Simulation summary

r²SCAN predicts that β-magnesium pyrovanadate has a volume per atom of 12.1 Å³/atom. When it is measured, the volume is 12.13 Å³/atom (diffraction).

r²SCAN predicts that hexagonal AlNbCo2 (space group P6_3/mmc) has a volume per atom of 13.6 Å³/atom.

r²SCANh predicts that trigonal Ga16As15I (space group P3m1) has a volume per atom of 23.3 Å³/atom.

r²SCAN+rVV10 gives Ga4Te3Se (space group P63/mmc) a volume per atom of 28.9 Å³/atom.

r²SCAN+rVV10 gives tetragonal GdNaCs2H4F2 (space group I4/mmm) a volume per atom of 19.0 Å³/atom.

r²SCAN+rVV10 predicts that monoclinic W2TeSe3 (space group Pm) has a volume per atom of 22.4 Å³/atom.

r²SCAN predicts that monoclinic Ni2La5Si3 (space group P2_1/m) has a volume per atom of 24.7 Å³/atom.

r²SCAN+rVV10 predicts that CsLuTe2 (space group P63/mmc) has a volume per atom of 37.3 Å³/atom.

r²SCAN gives orthorhombic MnB13C (space group Ima2) a volume per atom of 7.5 Å³/atom.

r²SCAN predicts that hP16-WB3 (space group P63/mmc) has a volume per atom of 9.2 Å³/atom.

r²SCAN gives cubic Sr3SbI3 (space group I4_132) a volume per atom of 43.2 Å³/atom.

r²SCAN+rVV10 gives orthorhombic Ta2Ba4K3Cs3O12 (space group F222) a volume per atom of 18.6 Å³/atom.